DFT results

Compound	Space group	Case	Functional	Result	experimental value
akdalaite (HAl5O8)	-	substitutional tin impurity at the aluminum site (site 2 of 3), sublattice concentration 1/10	r2SCAN	unit-cell parameter a 5.664 angstrom; lattice parameter c 9.109 angstrom; average distance from the impurity site to the 6 nearest atoms 2.190 angstrom; atomic volume change ΔΩ/Ω0 7.248 %	-
rhombohedral Sb	-	substitutional lead atom, -1% equibiaxial strain parallel to (0001), Pb doping level 6.25%	PBEsol	unit-cell parameter a 4.281 angstrom; lattice parameter c 11.22 angstrom; average distance from the impurity site to the 6 nearest atoms 3.128 angstrom; atomic volume change ΔΩ/Ω0 0.470 %	-
BaSb2O6	P-31m, trigonal	substitutional calcium impurity at the barium site, sublattice concentration 1/6	PBE	unit-cell parameter a 5.383 angstrom; lattice parameter c 5.732 angstrom; average distance from the impurity site to the 6 nearest atoms 2.603 angstrom; atomic volume change ΔΩ/Ω0 -2.146 %	-
PbSnTe2	R-3m	Sb substituting for Pb, 14.3% Sb	PBE	unit-cell parameter a 4.573 angstrom; lattice parameter c 22.65 angstrom; average distance from the impurity site to the 6 nearest atoms 3.145 angstrom; atomic volume change ΔΩ/Ω0 0.042 %	-
PrAg2Si2	I4/mmm, tetragonal	-	PBE	unit-cell parameter a 4.250 angstrom; lattice parameter c 10.77 angstrom; mass per unit volume 7.049 g/cm^3; mean nearest-neighbour distance 2.622 angstrom; minimum distance between any two atoms 2.327 angstrom	a = 4.235, c = 10.68 Å (diffraction)
Ga2AlAs3	P3m1, trigonal	-	PBE	unit-cell parameter a 4.063 angstrom; lattice parameter c 9.932 angstrom	-
Al2NP	P3m1	O substituting for N, 1 in 9	PBEsol	unit-cell parameter a 3.497 angstrom; lattice parameter c 5.707 angstrom; average distance from the impurity site to the 4 nearest atoms 2.175 angstrom; atomic volume change ΔΩ/Ω0 1.750 %	-
inverse perovskite Sc3AlN	-	-	PBEsol	unit-cell parameter a 4.368 angstrom	a = 4.4 Å (cubic)
CdZn5Se5Te	Cm, monoclinic	-	r2SCAN	unit-cell parameter a 15.24 angstrom; lattice constant b 4.104 angstrom; lattice parameter c 9.830 angstrom; β (conventional cell) 105.7 degrees	-
CuSnO2	P4mm, tetragonal	-	rev-vdW-DF2	unit-cell parameter a 3.849 angstrom; lattice parameter c 4.192 angstrom; mass per unit volume 5.728 g/cm^3; mean nearest-neighbour distance 2.032 angstrom; mean layer spacing 4.192 angstrom	-
ordered Ga0.5Al0.5As	P3m1, trigonal	-	PBEsol	unit-cell parameter a 4.011 angstrom; lattice parameter c 6.601 angstrom; mass per unit volume 4.452 g/cm^3; mean nearest-neighbour distance 2.460 angstrom; minimum distance between any two atoms 2.455 angstrom	-
Zr3CN	R32, rhombohedral	-	PBEsol	unit-cell parameter a 5.654 angstrom; lattice parameter c 15.77 angstrom	-